First-principles data

Calculations on V_P^× (next to 2 Al and 2 In) in orthorhombic AlIn4P3As2 [Imm2] (30-atom supercell) with HSE06 (remark: doubtful: the moment doesn't fit the electron count, so bands are partly filled on this k-mesh) yield a calculated maximum gap around the Fermi energy of 0.905 eV, a calculated ε(lowest unoccupied) − ε(highest occupied) of 0.000 eV, a net spin magnetic moment per cell of 0.501 μ_B and a largest atomic spin magnetic moment of 0.074 μ_B.

With HSE06, we obtain for I_Te (site 1 of 2) in monoclinic In2Li2STe3 [C2] (on 1 of 12 sublattice sites) a calculated maximum gap around the Fermi energy of 1.826 eV and a calculated ε(lowest unoccupied) − ε(highest occupied) of 0.000 eV.

With vdW-DF-cx, we obtain for V_Cl^× in tetragonal AgLiCl2 [I-42d] (32-atom supercell) (remark: doubtful) a calculated maximum gap around the Fermi energy of 1.190 eV.

Calculations on FrRhF6 [R-3] with HISS (remark: doubtful) yield a calculated maximum gap around the Fermi energy of 2.945 eV.

With r²SCAN, we obtain for Co_Ni in rhombohedral NiBa3O4 [R-3c] (on 1 of 4 sublattice sites) (remark: doubtful: the run may have ended in a false, metastable or unconverged electronic or spin state) a calculated maximum gap around the Fermi energy of 1.128 eV and a calculated ε(lowest unoccupied) − ε(highest occupied) of 0.000 eV.

Calculations on V_Pb^× in tetragonal PbCs2Cl2At2 [I4/mmm] (35-atom supercell) with r²SCANh yield a calculated maximum gap around the Fermi energy of 3.422 eV, a calculated ε(lowest unoccupied) − ε(highest occupied) of 0.278 eV and a largest atomic spin magnetic moment of 0.144 μ_B.

Calculations on In_Sc^× (site 1 of 4) in monoclinic Al2InSc4N7 [Cm] (42-atom supercell) with optB88-vdW yield a calculated maximum gap around the Fermi energy of 1.190 eV and a calculated ε(lowest unoccupied) − ε(highest occupied) of 1.190 eV.

Calculations on O_i^× in tetragonal VY2AsO8 [I-4m2] (36-atom supercell) with DD-r²SCANH yield a calculated maximum gap around the Fermi energy of 5.654 eV and a calculated ε(lowest unoccupied) − ε(highest occupied) of 5.654 eV.

With r²SCAN, we obtain for v_F^× (site 1 of 2) in trigonal VInBaF6 [P3m1] (27-atom supercell) a calculated maximum gap around the Fermi energy of 1.232 eV and a calculated ε(lowest unoccupied) − ε(highest occupied) of 0.027 eV.

Calculations on a neutral Se vacancy in a sheet of Mo2SSeTe2 (36-atom cell) with r²SCAN+D3(BJ) yield a calculated maximum gap around the Fermi energy of 0.892 eV and a calculated ε(lowest unoccupied) − ε(highest occupied) of 0.892 eV.

When undoped CuInS2 (chalcopyrite, I-42d) is measured, the band gap is 1.5 eV (298 K). Calculations on Se_In in CuAu-ordered copper indium sulfide (on 1 of 8 sublattice sites) with PBEsol yield a calculated maximum gap around the Fermi energy of 0.222 eV and a calculated ε(lowest unoccupied) − ε(highest occupied) of 0.000 eV.

With LDA, we obtain for trigonal RhLiNa2H6 [P-3m1] a calculated maximum gap around the Fermi energy of 2.662 eV and a calculated ε(lowest unoccupied) − ε(highest occupied) of 2.662 eV.

With HSE06, we obtain for MgCd2ZnSe4 [Pm] a calculated maximum gap around the Fermi energy of 2.045 eV and a calculated ε(lowest unoccupied) − ε(highest occupied) of 2.045 eV.

Calculations on monoclinic Zn2Ag2TeO6 [C2/m] with HSE06 yield a calculated maximum gap around the Fermi energy of 2.132 eV and a calculated ε(lowest unoccupied) − ε(highest occupied) of 2.132 eV.

Calculations on a neutral S interstitial in WMoSSe3 [R3m] (24-atom cell) with HSE06+D3(BJ) (remark: doubtful: the cell, or its vacuum, may be too small for this result) yield a calculated maximum gap around the Fermi energy of 0.391 eV and a calculated ε(lowest unoccupied) − ε(highest occupied) of 0.391 eV.

With r²SCAN, we obtain for a neutral Si-on-Mg antisite in Mg2GeSiO6 [P21/c] (40-atom cell) a calculated maximum gap around the Fermi energy of 3.341 eV and a calculated ε(lowest unoccupied) − ε(highest occupied) of 1.366 eV.

With HSE06, we obtain for Al_Ga (site 2 of 8) in trigonal Ga8P5As3 [P3m1] (on 1 of 24 sublattice sites) a calculated maximum gap around the Fermi energy of 1.743 eV and a calculated ε(lowest unoccupied) − ε(highest occupied) of 1.743 eV.

With ωB97X, we obtain for iridium substituting for iodine in KIO2F2 [Pca21] (on 1 of 4 sublattice sites) (remark: doubtful: the moment doesn't fit the electron count, so bands are partly filled on this k-mesh) a calculated maximum gap around the Fermi energy of 0.851 eV, a calculated ε(lowest unoccupied) − ε(highest occupied) of 0.000 eV, a net spin magnetic moment per cell of 1.5 μ_B and a largest atomic spin magnetic moment of 0.863 μ_B.

With HSE06, we obtain for Te substituting for Br (site 1 of 2) in Cs4AuBr3 [Cmmm] (1 in 12) a calculated maximum gap around the Fermi energy of 2.502 eV, a calculated ε(lowest unoccupied) − ε(highest occupied) of 1.030 eV and a net spin magnetic moment per cell of 1 μ_B.

With HSE06, we obtain for In_Al^× (site 2 of 2) in monoclinic Al3In5N8 [Pm] (32-atom supercell) a calculated maximum gap around the Fermi energy of 1.829 eV and a calculated ε(lowest unoccupied) − ε(highest occupied) of 1.829 eV.

Calculations on a neutral Sc-on-Sr antisite in SrScCuSeTe2 [Cmcm] (36-atom cell) with HSE06 yield a calculated maximum gap around the Fermi energy of 0.778 eV and a calculated ε(lowest unoccupied) − ε(highest occupied) of 0.000 eV.

Experimentally, undoped GeBi4Te7 (P-3m1) has a band gap of 0.21 eV (electrical resistivity). Calculations on Si substituting for Te (site 2 of 4) in GeBi4Te7 [P-3m1] (1 in 21) with rVV10 yield a calculated maximum gap around the Fermi energy of 0.305 eV and a calculated ε(lowest unoccupied) − ε(highest occupied) of 0.000 eV.

Calculations on As substituting for Se (next to 1 Mg and 3 Zn) in Mg3Cd2ZnSe6 [P3m1] (1 in 24) with HSE06 yield a calculated maximum gap around the Fermi energy of 1.134 eV, a calculated ε(lowest unoccupied) − ε(highest occupied) of 0.771 eV, a net spin magnetic moment per cell of 1 μ_B and a largest atomic spin magnetic moment of 0.322 μ_B.

In experiments on BiNbO4 (P-1), the optical gap is 3.36 eV (at an unstated temperature, by diffuse reflectance, on a polycrystal). With B3PW91, we obtain for Zn_Bi (6-fold site) in beta-bismuth niobate (on 1 of 4 sublattice sites) a calculated maximum gap around the Fermi energy of 2.796 eV and a calculated ε(lowest unoccupied) − ε(highest occupied) of 0.000 eV.